Simulation summary

Crystal & Symmetry & Case & Method & Remark & Result & experimental value \\
\hline
Pb3Sn2S5 & C2/m & (010) surface, 5.8 Å film & DFT-LDA & - & surface energy γ 0.22 J/m2 & - \\
BiSb₃SeTe₅(010) surface & Cm & 8.5 Å film & DFT (PBE) & - & average nearest-neighbor distance 2.788 angstrom; geometric slab thickness excluding atomic radii 9.378 angstrom; minimum nearest-neighbour distance 2.579 angstrom & - \\
CZr & - & (001)-oriented slab, about 9 Å thick, with Hf for the outermost Zr & DFT (PBEsol) & - & vacuum work function 4.16 eV & - \\
CoFe₂Pt(110) surface & Pmmm & 8.5 Å film & DFT (PBEsol) & - & surface energy γ 2.18 J/m2 & - \\
O₆ReW & P4/mmm & rhenium-site niobium (Nb_Re), 1 in 4 & PET-MAD-S 1.6 (machine-learned potential) & - & substitution energy E_sub -3.14 eV & - \\
SnBiSbTe4 & R3m & sheet, 1 layer & rev-vdW-DF2 & - & electron affinity 4.51 eV & - \\
NbSe₄W & P-6m2 & neutral niobium-site vacancy (V_Nb), 24-atom cell & r2SCAN meta-GGA & - & density of states N(E) averaged over approximately E_F ± 0.4 eV 0.273 states/eV per atom & - \\
SSc & - & (110)-oriented slab, about 9 Å thick & DFT (PBEsol) & - & lattice constant a 3.638 angstrom; b-axis lattice constant 5.145 angstrom; average nearest-neighbor distance 2.511 angstrom; vertical distance between the top and bottom atoms 7.477 angstrom & - \\
InAlN2 & R3m & (11-20) surface, 9.9 Å film & LAK & doubtful: it includes the strain energy of another functional's geometry & surface energy γ 1.45 J/m2 & - \\
L10 NiZn & P4/mmm & (110) surface, 11.5 Å film & DFT (PBE) & doubtful & density of states N(E) averaged over approximately E_F ± 0.2 eV 0.409 states/eV per atom & - \\
AlGaO3 & R3c & - & DFT (PBE) & - & calculated largest eigenvalue gap in the neighborhood of the Fermi level 4.095 eV; calculated energy gap between occupied and unoccupied states 4.095 eV & AlGaO3 (alloy, R-3c): band gap = 6.45 eV (film, XPS energy-loss onset) \\
AsB₁₂P & R3m & neutral boron-site vacancy (V_B) (site 3 of 4), 56-atom cell & HSE06@PBE & - & calculated energy gap between occupied and unoccupied states 0.916 eV; M_tot per cell 1 μB; largest local spin magnetic moment μ_spin 0.056 μB & - \\
AgClLi₃P(11-20) surface & R3m & 7.1 Å film & HSE06@PBE & - & electron affinity 2.38 eV & - \\
Al₄MgO₈Zn & F-43m & neutral hydrogen at an interstitial site (Hᵢ), 28-atom cell & WC & - & M_tot per cell 1 μB; largest local spin magnetic moment μ_spin 0.571 μB & - \\
CdTe₂Zn(110) surface & I-42d & 6.7 Å film & DFT (PBEsol) & - & electron affinity 3.68 eV & - \\
Al₄C₅Hf₂ & C2/m & hafnium-site tantalum (Ta_Hf), 1 in 6 & LAK & doubtful: it includes the strain energy of another functional's geometry & substitution energy E_sub 0.75 eV & - \\
Ge₂Si₃Sn & Imm2 & neutral antisite silicon on the tin sublattice (Si_Sn), 30-atom cell & DFT (PBE) & - & calculated largest eigenvalue gap in the neighborhood of the Fermi level 0.326 eV; calculated energy gap between occupied and unoccupied states 0.326 eV & - \\
HfO₄Ti & P2₁2₁2 & - & DFT (PBEsol) & - & lattice constant a 4.698 angstrom; b-axis lattice constant 5.071 angstrom; lattice constant c 5.616 angstrom; density ρ 7.206 g/cm3; average nearest-neighbor distance 1.954 angstrom; minimum nearest-neighbour distance 1.893 angstrom & HfO4Ti (Pbcn): density = 7.21 g/cm³ \\
wurtzite AlAs & P63mc & neutral Al-on-As antisite, 72-atom cell & r2SCAN meta-GGA & - & average outward displacement of the defect's nearest neighbors 0.102 angstrom; maximum atomic displacement in the host lattice 0.123 angstrom & - \\
SiS2 & P21/c & sheet, 1 layer & r2SCAN+rVV10 & - & electron affinity 3.05 eV & - \\
S₂SnTa & P6₃/mmc & sulfur-site iodine (I_S), 1 in 16 & r2SCAN meta-GGA & doubtful & substitution energy E_sub 1.82 eV & - \\
HfO₆RuSr₂ & P4/mmm & - & DFT-LDA & - & net magnetic moment μ 0.00 μ_B/atom & - \\
CoGeIrSi & P2₁ & - & DFT-LDA & doubtful: it includes the strain energy of another functional's geometry & formation energy from the elements -0.42 eV atom⁻¹ & - \\
Al₂CaPbSi(11-20) surface & P3m1 & 4.3 Å film & DFT-LDA & - & calculated bandgap 0.76 eV & - \\
O₄SiTi & Pmn2₁ & - & r2SCAN meta-GGA & doubtful: it includes the strain energy of another functional's geometry & formation energy from the elements -3.07 eV atom⁻¹ & - \\
Ge₂N₄Sn & Cc & - & SevenNet-0 (machine-learned potential) & - & formation energy from the elements 0.09 eV atom⁻¹ & - \\
Co₄Fe₅Ni & P4/mmm & - & WC & - & net magnetic moment μ 2.15 μ_B/atom & Co4Fe5Ni (alloy, Im-3m): saturation moment per atom = 2.126 μB (300 K, VSM saturation at room temperature) \\
α-Ga₂O₃ & - & neutral oxygen-site vacancy (V_O), 40-atom cell, Ga-rich & DFT (PBEsol) & doubtful: it includes the strain energy of another functional's geometry & E_form 1.44 eV & - \\
Mo₂S₃Se & P2₁/m & 2D form, 1 layer & r2SCAN+D3(BJ) & - & effective mass of electrons 0.46 m₀ & - \\
BiInSe3 & R3m & sheet, 3 layers & HSE06@PBE & - & calculated bandgap 0.93 eV & BiInSe3 (alloy, R-3m): band gap = 0.85 eV (film, optical) \\
alpha-Ge₂Mo(001) surface & - & 17.1 Å film & MACE-MPA-0 (machine-learned potential) & - & surface energy γ 1.96 J/m2 & - \\
eitelite C₂MgNa₂O₆ & - & oxygen-site chlorine (Cl_O), 1 in 24 & DFT (PBE) & doubtful: the cell isn't fully relaxed & M_tot per cell 1 μB; largest local spin magnetic moment μ_spin 0.168 μB & - \\